Computed values

Calculations on MnRu2As (space group P4/mmm, #123) (spins parallel) with DFT-HSE06 yield a theoretical VBM–CBM gap of 0.00 eV. With mTASK, we obtain for CHN5O3 (space group Cc, #9) (-0.8% uniaxial strain along [001]) a theoretical VBM–CBM gap of 4.33 eV. With GAM, we obtain for PbSnO3 (space group I4/mcm, #140) a theoretical VBM–CBM gap of 1.46 eV. Measurements on PbSnO3 (Fd-3m) find a band gap of 2.8 eV (powder, UV-vis diffuse reflectance). Calculations on HgGe2SnTe4 (space group Cmmm, #65) with DFT-PBEsol yield a theoretical VBM–CBM gap of 0.00 eV. Calculations on Sc4AlSiNO8 (space group P2_1/c, #14) (on the lattice of Y4AlSiNO8) with DFT (LDA) yield a theoretical VBM–CBM gap of 3.41 eV. Calculations on BaCoSe2O8 (space group R-3, #148) (spins up-up-down) with DFT-HSE06 yield a theoretical VBM–CBM gap of 3.92 eV. Calculations on Sc8ZrN6 (space group R-3, #148) with DFT-HSE06 yield a theoretical VBM–CBM gap of 0.00 eV. Calculations on ZrTi3Si2 (space group Fmm2) with DFT-HSE06 yield a theoretical VBM–CBM gap of 0.00 eV. With DFT-r2SCAN, we obtain for Mg4Ni3In (space group P4/mmm, #123) (on the lattice of Mg4Pd3In) a theoretical VBM–CBM gap of 0.00 eV. With DFT (LDA), we obtain for Ba2VO3 (space group C2/m, #12) a theoretical VBM–CBM gap of 0.00 eV. With DFT-HSE06, we obtain for Mn2Ir3Ge (space group P-3m1, #164) (at 6 GPa) a theoretical VBM–CBM gap of 0.00 eV. With GW (G0W0@HSE06), we obtain for LiAs3O8 (space group C2/m, #12) (-3% biaxial strain in the (001) plane) a theoretical VBM–CBM gap of 5.09 eV.